Benchmark for Sc5Pb3 (P63/mcm)

Volume. Measurements give 23.90 Å³/atom (diffraction). Calculations give 23.87 Å³/atom with optB86b-vdW, 23.54 Å³/atom with PBE+D3, 24.15 Å³/atom with DFT-HSE06, 24.77 Å³/atom with MACE-MPA-0 (machine-learned potential), 24.25 Å³/atom with DFT-r2SCAN, 23.62 Å³/atom with AM05, 23.87 Å³/atom with revTPSS, 25.37 Å³/atom with RPBE, 23.21 Å³/atom with revPBE+D3, 24.19 Å³/atom with optB88-vdW, 22.76 Å³/atom with DFT (LDA), 24.6 Å³/atom with DFT-PBE, 24.09 Å³/atom with PBE0 and 23.56 Å³/atom with DFT-PBEsol.

Formation energy. In the lab it is -490.4 kJ/mol, or -0.6353 eV/atom (formation enthalpy, high-temperature direct synthesis calorimetry) and -490 kJ/mol, or -0.635 eV per atom (formation enthalpy, give or take 0.03, by direct synthesis calorimetry). Calculations give -0.553 eV/atom with MS2, -0.598 eV/atom with PET-OMATPES (a learned potential that was trained on r²SCAN), at its own relaxed structure and not DFT's, -0.503 eV/atom with rev-vdW-DF2, -0.573 eV/atom with DFT-HSE06, -0.47 eV/atom with DFT-PBE, -0.596 eV/atom with DFT-r2SCAN, -0.538 eV/atom with DFT-PBEsol, -0.55 eV/atom with RPA, on the r²SCAN structure, -0.623 eV/atom with r²SCANh, -0.612 eV/atom with r²SCAN+rVV10, -0.465 eV/atom with MACE-MPA-0 (a learned potential that was trained on PBE), at its own relaxed structure and not DFT's, -0.578 eV/atom with PBE0, -0.576 eV/atom with DFT (LDA) and -0.507 eV/atom with vdW-DF3-opt2.

Lattice constant a. Measurements give 8.467 Å (diffraction). Calculations give 8.492 Å with DFT-HSE06, 8.462 Å with r²SCAN+D3, 8.494 Å with rev-vdW-DF2, 8.35 Å with HSE06+D3, 8.455 Å with PBE+D3, 8.515 Å with optB88-vdW, 8.353 Å with DFT (LDA), 8.62 Å with LAK, 8.487 Å with PBE0, 8.485 Å with MS2, 8.485 Å with r²SCAN+D4, 8.562 Å with DFT-PBE, 8.446 Å with DFT-PBEsol and 8.517 Å with DFT-r2SCAN.

Lattice constant c. Experiment gives 6.158 Å (diffraction). Calculations give 6.178 Å with PBE0, 6.182 Å with DFT-HSE06, 6.263 Å with LAK, 6.321 Å with vdW-DF2, 6.19 Å with DFT-r2SCAN, 6.03 Å with HSE06+D3, 6.102 Å with DFT-PBEsol, 6.027 Å with DFT (LDA), 6.128 Å with optB86b-vdW, 6.252 Å with revPBE, 6.137 Å with MS2, 6.118 Å with HSEsol, 6.197 Å with DFT-PBE and 6.269 Å with B3LYP.